{"compound": "Cs2HfF6", "space_group": "P-3m1", "method": "G0W0 with the Bethe-Salpeter equation (from r2SCAN)", "theoretical optical energy gap from BSE on top of G0W0 [eV]": 9.27, "lowest G₀W₀-BSE excitation energy at Q = 0 [eV]": 9.27, "theoretical excitonic binding energy entering the optical bandgap [eV]": 2.73}
{"compound": "ZrMo2O8", "space_group": "Pmn21", "method": "G0W0 with the Bethe-Salpeter equation (from r2SCAN)", "remark": "estimated for the indirect exciton, with the direct one at 4.16 eV", "theoretical optical energy gap from BSE on top of G0W0 [eV]": 4.02}
{"compound": "NaGeSbO5", "space_group": "C2/c, monoclinic", "method": "G0W0 with the Bethe-Salpeter equation (from r2SCAN)", "theoretical optical energy gap from BSE on top of G0W0 [eV]": 4.53, "lowest G₀W₀-BSE excitation energy at Q = 0 [eV]": 4.53, "theoretical excitonic binding energy entering the optical bandgap [eV]": 0.47}
{"compound": "dipotassium dimolybdate", "space_group": "P-1, triclinic", "method": "G0W0 with the Bethe-Salpeter equation (from r2SCAN)", "theoretical optical energy gap from BSE on top of G0W0 [eV]": 3.80, "lowest G₀W₀-BSE excitation energy at Q = 0 [eV]": 3.80, "theoretical excitonic binding energy entering the optical bandgap [eV]": 2.10}
{"compound": "MgSr2TeO6", "space_group": "C2/m, monoclinic", "method": "G0W0 with the Bethe-Salpeter equation (from r2SCAN)", "theoretical optical energy gap from BSE on top of G0W0 [eV]": 5.09, "lowest G₀W₀-BSE excitation energy at Q = 0 [eV]": 5.09, "theoretical excitonic binding energy entering the optical bandgap [eV]": 0.51}
{"compound": "rhombohedral Al4C3", "space_group": "R-3m", "method": "G0W0 with the Wannier-Mott model (from r2SCAN)", "remark": "estimated for the indirect exciton, with the direct one at 3.06 eV, and with the binding by the Wannier-Mott model", "theoretical optical energy gap from BSE on top of G0W0 [eV]": 2.34, "measured": "band gap = 2.3 eV (single crystal, optical absorption)"}
{"compound": "calcium magnesium oxide (Ca4MgO5)", "space_group": "I4, tetragonal", "method": "G0W0 with the Bethe-Salpeter equation (from r2SCAN)", "theoretical optical energy gap from BSE on top of G0W0 [eV]": 6.29, "lowest G₀W₀-BSE excitation energy at Q = 0 [eV]": 6.29, "theoretical excitonic binding energy entering the optical bandgap [eV]": 0.54}
{"compound": "magnesium mercury sulfide (Mg2HgS3)", "space_group": "Fdd2, orthorhombic", "method": "G0W0 with the Wannier-Mott model (from r2SCAN)", "remark": "with the binding by the Wannier-Mott model", "theoretical optical energy gap from BSE on top of G0W0 [eV]": 3.19, "lowest G₀W₀-BSE excitation energy at Q = 0 [eV]": 3.19}